r2SCAN run on Sr2MnPd3Ge4 [P-4m2, tetragonal] finished: volume = 19.9 Å³ per atom
r2SCAN run on TiCr2Co9 [R3m] finished: volume = 11.2 Å³ per atom
r2SCAN run on Y3PtZn3 [Imm2, orthorhombic] finished: volume = 22.1 Å³ per atom
r2SCAN+U run on Ho2CuGe4O12 [P-1, triclinic] finished: volume = 13.1 Å³ per atom [observed: volume = 13.06 Å³/atom (diffraction)]
r2SCAN run on Sc2Pd2Zn [Immm] finished: volume = 18.0 Å³ per atom
r2SCAN run on Mn4ZnSiC2 [P-6m2, hexagonal] finished: volume = 10.9 Å³ per atom
r2SCAN run on NaCu2SnF8 [Cmmm] finished: volume = 13.2 Å³ per atom
r2SCAN run on MnCu3Zn12 [P4/mmm, tetragonal] finished: volume = 13.3 Å³ per atom
r2SCAN run on La2MgIrO6 [R-3] finished: volume = 12.3 Å³ per atom
r2SCAN run on ThCu3Al2 [Cmmm, orthorhombic] finished: volume = 16.4 Å³ per atom
r2SCAN+rVV10 run on Rb4Ac3NpTe8 [R-3m, rhombohedral] finished: volume = 42.0 Å³ per atom
r2SCAN run on W3B2 [P4/mbm, tetragonal] finished: volume = 11.5 Å³ per atom